DFT results

compound	space group	system	functional	remark	result	experiment
Ta2NbWS8	P3m1, trigonal	neutral Va_W center, simulation box of 48 atoms	BEEF-vdW	doubtful: the cells may differ in a second way, such as a distortion that only some of them made, so their differences needn't come from the stated change	DOS within ~0.4 eV of EF 0.632 states/eV per atom	-
CsCl-type VRu	-	(110) surface plane, 12.6 Å thick film	SOGGA	-	WF 4.7 eV	-
Cd2HgSeTe2	Cm, monoclinic	-	HSE06	-	V/N 33 Å³/atom	-
plattnerite (lead dioxide)	-	-	r2SCAN	-	cell parameter a 4.986 Å; lattice parameter c 3.404 Å	a = 4.96 Å (tP6)
Hf3Zr2S9Se	P3m1, trigonal	neutral Se_i center, 45-atom host supercell, chemical potentials taken from the elemental phases	r²SCAN+D3(BJ)	-	formation energy E_f 1.7 eV	-
Pt7Sn3	C2/m, monoclinic	(100) surface plane, 7.6 Å thick film	N12	-	WF 4.2 eV	-
TaCo5	Cmmm, orthorhombic	-	EAM (force field)	without LO-TO splitting	highest phonon wavenumber at q = 0 (without LO–TO splitting) 292 cm-1	-
SrO3	Aea2	(100) surface, 11.7 Å film	MACE-MPA-0+D3(BJ) (machine-learned potential)	-	surface energy 0.6 J m⁻²	-
Mg3Au2In	Pmc21	-	r2SCAN	-	DOS within ~0.4 eV of EF 0.285 states/eV per atom	-
CsCu2Cl2I	P21/m, monoclinic	(100) surface plane, 7.1 Å thick film	HSE12s	-	calculated minimum direct energy gap 3.792 eV	-
Co8Ga	I4/mmm, tetragonal	-	HISS	-	calculated bandgap 0.0 eV	-
h-yttrium indium oxide	-	-	LDA	-	calculated width of the largest electronic gap close to EF 2.103 eV; calculated electronic gap between occupied and empty levels 2.103 eV	band gap = 3.8 eV (powder, diffuse reflectance edge)
NiHfP2	P4/nmm, tetragonal	Co_Ni center, 1-in-8 replacement	MS1	-	DOS within ~0.4 eV of EF 0.351 states/eV per atom; spin polarisation of the electronic states near the Fermi level -13.65 %; net μ_spin per cell 2.146 μ_B; maximum spin magnetic moment on a single atom 1.290 μ_B	-
Sc2BiSbTe6	Pm	sheet, 1 layer	SevenNet-0+D3(BJ) (machine-learned potential)	-	E_f -0.6 eV per atom	-
rubidium indium molybdate (RbInMo2O8)	P-3m1, trigonal	neutral Va_Mo center, simulation box of 36 atoms	r2SCAN	-	net μ_spin per cell 6 μ_B; maximum spin magnetic moment on a single atom 1.788 μ_B	-
Mg2WRh3	P4/mmm, tetragonal	Pb_Mg center, 1-in-8 replacement	vdW-DF3-opt1	doubtful: it includes the strain energy of another functional's geometry	substitution energy 0.6 eV	-